First-principles data

RPBE gives Au3Co3Fe2 (P-4m2) (remark: doubtful: it includes the strain energy of another functional's geometry) a heat of formation of 0.1 eV per atom.
PET-OMat-S (machine-learned potential) predicts that B6NSb5 (P3m1) has a heat of formation of 0.6 eV per atom.
Experimentally, GeO2 (P42/mnm) has a formation enthalpy of -580.2 kJ/mol (crII, 298.15 K). GGA-PBE gives rutile GeO2 (P42/mnm) (remark: doubtful) a heat of formation of -1.6 eV per atom.
DFT-LDA gives GeBi2S2Te2 (I-4m2) (remark: doubtful: it includes the strain energy of another functional's geometry) a heat of formation of -0.1 eV per atom.
GGA-PBEsol predicts that RhBa3SbO7 (I4mm) has a heat of formation of -2.1 eV per atom.
GGA-PBE gives Ga2Ni3Ho (P-62m) a heat of formation of -0.6 eV per atom.
In the lab, CuSbS2 (Pnma) shows a formation enthalpy of -126.9 kJ/mol (powder, 298 K, EMF with a Cu+ solid electrolyte). PET-OMAD-S+D3(BJ) (machine-learned potential) gives CuSbS2 (Pnma) a heat of formation of -0.4 eV per atom.
GGA-PBE predicts that SnSi3C4 (Cm) (remark: doubtful: it includes the strain energy of another functional's geometry) has a heat of formation of 0.1 eV per atom.
DFT-LDA gives NiPt2RuSi2 (R-3m) a heat of formation of -0.1 eV per atom.
MACE-MPA-0 (machine-learned potential) gives NiCoMo (I4mm) a heat of formation of 0.1 eV per atom.
DFT-LDA predicts that Pt2SiGe (Pmc21) (remark: doubtful: it includes the strain energy of another functional's geometry) has a heat of formation of -0.6 eV per atom.
DFT-LDA gives PdNi2Co (P3m1) (remark: doubtful: it includes the strain energy of another functional's geometry) a heat of formation of 0.1 eV per atom.